Computed values

1. Sb3AsS3 (R3m), cell parameters taken from Tl3AsS3: rSCAN hole mass (harmonic mean over directions) 0.561 m_e
2. Mn3FeP8 (P2/m): PBE formation energy -0.47 eV per atom
3. MoNbVSi6 (P2): LDA calculated band gap 0.00 eV
4. GdFe4B4 (P42/n): PBE+U largest spin moment on one atom 6.900 μB
5. NaGe2 (P-3m1), cell parameters taken from SrGe2: PBEsol density of states within about 0.2 eV of the Fermi level 0.462 states/eV per atom, mean Fermi velocity 5.116 10⁵ m/s
6. Sn2CaBaO6 (P4/mmm): r2SCAN density 6.251 g/cm³, mean distance to the nearest neighbour 2.194 Å, lattice constant a 4.080 Å, lattice constant c 8.153 Å, mean distance from the Ca site to its 12 nearest neighbours 2.843 Å
7. Zr2PbBaO6 (Pmm2): PBEsol longest distance from Zr to its first shell of neighbours 2.177 Å
8. aluminum (Fm-3m): LDA density 2.830 g/cm³, mean distance to the nearest neighbour 2.818 Å, lattice constant a 3.986 Å, shortest distance from Al to another atom 2.818 Å; vs measured: density = 2.7 g/cm³ (fcc), a = 4.049 Å (cubic, 300 K)
9. TaNbP2 (Imm2): PET-OMat-S (machine-learned potential) lowest optical phonon at the zone centre (negative if imaginary) 155.7 cm⁻¹
10. NbBiPb2O6 (Amm2), +2% strain along the [001] axis, no transverse cell relaxation: PBE calculated smallest direct gap 2.046 eV
11. Ni2MnGa (Fm-3m), +0.75% uniaxial strain along [111]: SevenNet-0 (machine-learned potential) energy relative to the unstrained cell 0.357 meV/atom, uniaxial stress, positive in tension 1.233 GPa
12. spinel silicon nitride: LDA volume 8.1 Å³ per atom; vs measured: Si3N4 (P63/m): volume = 10.39 Å³/atom (200 K, diffraction)
13. MgCuCl4, sheet: PBE+D3 largest spin moment on one atom 0.618 μB
14. Nb3TiO8 (Immm), 4 GPa: revPBE density of states within about 0.4 eV of the Fermi level 0.538 states/eV per atom
15. AlGaCO (P3m1), uniaxial [0001] strain of +3.6%: LDA density of states within about 0.2 eV of the Fermi level 0.092 states/eV per atom
16. PtIrSi2 (P2_1/m): PBE volume 14.9 Å³ per atom
17. TiReS2Se2 (P3m1), on the lattice of SnReS2Se2: PBEsol magnetic moment 0.02 μB per atom
18. Sn2Cu2Ag3Pd (Pm): PBE density of states within about 0.2 eV of the Fermi level 0.305 states/eV per atom
19. fcc gold: LDA volume 16.6 Å³ per atom; vs measured: volume = 16.88 Å³/atom (293 K, diffraction)
20. Nb5Si3 (I4/mcm), +3% biaxial strain in the (001) plane, other dimensions held: PBEsol density of states within about 0.4 eV of the Fermi level 0.457 states/eV per atom, energy relative to the unstrained cell 41.01 meV/atom, mean in-plane stress, positive in tension 13.18 GPa
21. aluminum nitride (P-6m2), 3 GPa: PW91 enthalpy relative to the wurtzite structure 806.6 meV/atom
22. ZrSSe (P3m1): optB88-vdW shear modulus (Hill average) 23.67 GPa, Young's modulus (Hill average) 58.48 GPa, elastic constant C11 123.6 GPa, elastic constant C12 27.10 GPa, elastic constant C13 10.85 GPa
23. Li2TiSiO5 (P4/nmm), +1.5% biaxial strain in the (001) plane: PBE electron effective mass 2.24 electron masses
24. In3PAsSb (Imm2): PET-OMAD-S+D3(BJ) (machine-learned potential) lowest optical phonon at the zone centre (negative if imaginary) 37.38 cm⁻¹
25. LiPb (Fdd2): PBEsol calculated band gap 0.00 eV
26. La2O3 (P6/mmm), started as P321: PBE static dielectric constant 22.5; vs measured: La2O3 (P-3m1): static permittivity = 30 (approximate value)
27. NiPt2CoSi4 (Pm): MACE-MPA-0 (machine-learned potential) volume 13.6 Å³ per atom
28. Al2In (I4/mmm): PBE density of states within about 0.2 eV of the Fermi level 0.447 states/eV per atom
29. Ga3InPSb3 (R3m), cell parameters taken from InGa3AsSb3: r2SCAN (remark: doubtful) density of states within about 0.2 eV of the Fermi level 0.015 states/eV per atom
30. Al2CuNi (P4/mmm): PBEsol density 5.977 g/cm³, mean distance to the nearest neighbour 2.514 Å, lattice constant a 4.103 Å, lattice constant c 2.908 Å, mean distance from the Ni site to its 8 nearest neighbours 2.514 Å
31. Ge3Si3N8 (P-6), uniaxial [11-20] strain of -2%: PBEsol volume 11.3 Å³ per atom
32. Cd3ZnS3Se (Pm): GLLB-SC calculated smallest direct gap 2.304 eV